DFT results

cubic TiC, at 2.5 GPa; GGA-PBEsol (remark: without LO-TO splitting); top optical phonon 550 cm⁻¹
Ag3Au5 (space group I4/mmm); EAM (force field) (remark: without LO-TO splitting); top optical phonon 171 cm⁻¹
Bi₂Se₃, 2D sheet, biaxial in-plane strain ε = +3%; GGA-PBE (remark: without LO-TO splitting); top optical phonon 162 cm⁻¹
cubic perovskite SrWO₃; GGA-PBEsol (remark: without LO-TO splitting); top optical phonon 676 cm⁻¹
SrLi₄CTe (space group R3m, #160); PET-OMat-S (machine-learned potential) (remark: without LO-TO splitting); top optical phonon 496 cm⁻¹
CaCl2-type CaBr₂ (space group Pnnm, #58); GGA-PBEsol (remark: without LO-TO splitting); top optical phonon 211 cm⁻¹
TiS₂ (space group P3̄m1, #164), biaxially strained by -3% in the (0001) plane; LDA (remark: without LO-TO splitting); top optical phonon 405 cm⁻¹
Li₆Pb₅Al (space group P3m1, #156); PET-MAD-S 1.6 (machine-learned potential) (remark: without LO-TO splitting); top optical phonon 303 cm⁻¹
InGaSTe (space group Pm); GGA-PBE (remark: without LO-TO splitting); top optical phonon 326 cm⁻¹
GeSi3 (space group Imm2), +1.5% biaxial strain in the (010) plane; GFN1-xTB (tight binding) (remark: without LO-TO splitting); top optical phonon 422 cm⁻¹ [experiment: Si0.75Ge0.25 (diamond-type random alloy, Fd-3m): highest zone-centre phonon 502 cm⁻¹ (film, 300 K, Raman scattering)]
AuAg₉InSn (space group Pm, #6); MACE-MPA-0 (machine-learned potential) (remark: without LO-TO splitting); top optical phonon 133 cm⁻¹
ordered Ba₀.₅Sr₀.₅NbO₃ (space group P4/mmm, #123); SevenNet-0 (machine-learned potential) (remark: without LO-TO splitting); top optical phonon 630 cm⁻¹
trigonal Te (space group P3₁21, #152); PBE+D3 (remark: without LO-TO splitting); top optical phonon 128 cm⁻¹ [experiment: highest zone-centre phonon 140 cm⁻¹ (trigonal, 300 K, Raman scattering)]
Ag₂CuIn (space group Pmm2, #25); GGA-PBEsol (remark: without LO-TO splitting); top optical phonon 186 cm⁻¹
Y₂O₂Te (space group I4/mmm, #139), biaxially strained by +1% in the (001) plane; GGA-PBEsol (remark: without LO-TO splitting); top optical phonon 504 cm⁻¹
rutile MgF₂ (space group P4₂/mnm, #136), biaxially strained by +0.8% in the (001) plane; GGA-PBE (remark: without LO-TO splitting); top optical phonon 483 cm⁻¹ [experiment: unstrained MgF2 (rutile, P42/mnm): highest zone-centre phonon 511.2 cm⁻¹ (single crystal, 300 K, Raman spectroscopy)]
delta-WN, +1% strain applied along the [11̄00] axis; GGA-PBE (remark: without LO-TO splitting); top optical phonon 457 cm⁻¹
PbTiO₃ (space group Amm2, #38), constrained to the BaTiO₃ lattice; GGA-PBEsol (remark: without LO-TO splitting); top optical phonon 569 cm⁻¹ [experiment: unstrained PbTiO3 (tetragonal perovskite, P4mm): highest zone-centre phonon 626.8 cm⁻¹ (ceramic, 300 K, unpolarised Raman)]
CoAg (space group Cmmm); SevenNet-l3i5 (machine-learned potential) (remark: without LO-TO splitting); top optical phonon 225 cm⁻¹
Ta₂NbN₃ (space group R32, #155), under biaxial strain of +1.6% in the (101̄0) plane, other dimensions fixed; SevenNet-l3i5 (machine-learned potential) (remark: without LO-TO splitting); top optical phonon 536 cm⁻¹
CrNbO4 (space group Cmmm), on the lattice of TiNbO4; PET-OMat-S (machine-learned potential) (remark: without LO-TO splitting); top optical phonon 736 cm⁻¹
2H-Si₀.₅Ge₀.₅, uniaxial strain ∥ [11̄00]: -2.25%, transverse dimensions constant; PW91 (remark: without LO-TO splitting); top optical phonon 411 cm⁻¹ [experiment: Si0.5Ge0.5 (diamond-type random alloy, Fd-3m): highest zone-centre phonon 490 cm⁻¹ (film, 300 K, Raman scattering)]
AgCuCl₂ (space group P3m1, #156), at 6 GPa; PBEsol+D3(BJ) (remark: doubtful: it relaxed to a cell whose proportions differ from the given one's by over 8%; without LO-TO splitting); top optical phonon 381 cm⁻¹
Hf₂N₂S (space group P6₃/mmc, #194), under biaxial strain of -4.5% in the (0001) plane, other dimensions fixed; PET-OMat-S (machine-learned potential) (remark: without LO-TO splitting); top optical phonon 715 cm⁻¹
GeSi₁₁ (space group Cm, #8); Tersoff (force field) (remark: without LO-TO splitting); top optical phonon 533 cm⁻¹
Sr2ZrRuO6 (space group P4/mmm); SevenNet-l3i5 (machine-learned potential) (remark: without LO-TO splitting); top optical phonon 820 cm⁻¹
pyrite-type RuTe₂; PET-OMat-S (machine-learned potential) (remark: without LO-TO splitting); top optical phonon 219 cm⁻¹ [experiment: highest zone-centre phonon 247 cm⁻¹ (single crystal, 80 K, far-infrared reflectance peak)]
ordered Ga₀.₂Al₀.₈As (space group Cm, #8); GFN1-xTB (tight binding) (remark: without LO-TO splitting); top optical phonon 350 cm⁻¹
willemite-II Si3N4 (space group I-43d); GGA-PBE (remark: without LO-TO splitting); top optical phonon 906 cm⁻¹ [experiment: Si3N4 (beta, P63/m): highest zone-centre phonon 1045 cm⁻¹ (ceramic, 300 K, micro-Raman)]
Ta3SbSe10 (space group P4mm); MACE-MPA-0 (machine-learned potential) (remark: without LO-TO splitting); top optical phonon 276 cm⁻¹
Li₂PbGeTe₄ (space group I4̄, #82); PBE+D3(BJ) (remark: without LO-TO splitting); top optical phonon 360 cm⁻¹
PdAu₇ (space group Cmmm, #65); EAM (force field) (remark: without LO-TO splitting); top optical phonon 143 cm⁻¹